| crystal | space group | case | theory | volume per atom [Å3/atom] | lab value |
|---|---|---|---|---|---|
| Ga4Al2P3As3 | Cm | +3% uniaxial strain along [010] | GFN1-xTB (tight binding) | 22.9 | - |
| Co₂LaAs₂ | I4/mmm, tetragonal | - | DFT-LDA | 16.3 | volume = 17.21 Å³/atom (298 K, diffraction) |
| PtCoFe₂ | Pmmm, orthorhombic | - | DFT (PBEsol) | 12.2 | - |
| GaAlN₂ | P4/mmm, tetragonal | uniaxial [110] strain of +1% | r2SCAN meta-GGA | 8.9 | - |
| zinc-blende AlP | - | uniaxial [110] strain of +2.4% | r2SCAN meta-GGA | 20.8 | - |
| WTiLi₂O₆ | R3, rhombohedral | under 9 GPa | DFT (PBE) | 10.0 | - |
| NbTaO₄ | Pmmm, orthorhombic | uniaxial [010] strain of -2.4% | DFT (PBEsol) | 11.5 | - |
| K2ZrMoS6 | P4/mmm | at 6 GPa | LAK | 22.5 | - |
| GaScYN₃ | P3m1, trigonal | - | DFT (PBEsol) | 11.6 | - |
| Y4AsO4Cl | P2/m | -1% uniaxial strain along [010] | DFT-LDA | 16.2 | - |
| CdZnSeTe | R3m | - | PET-MAD-S 1.6 (machine-learned potential) | 28.7 | - |
| CuNa₂F₄ | P2₁/c, monoclinic | - | PBE+D3(BJ) | 12.4 | volume = 12.26 Å³/atom (diffraction) |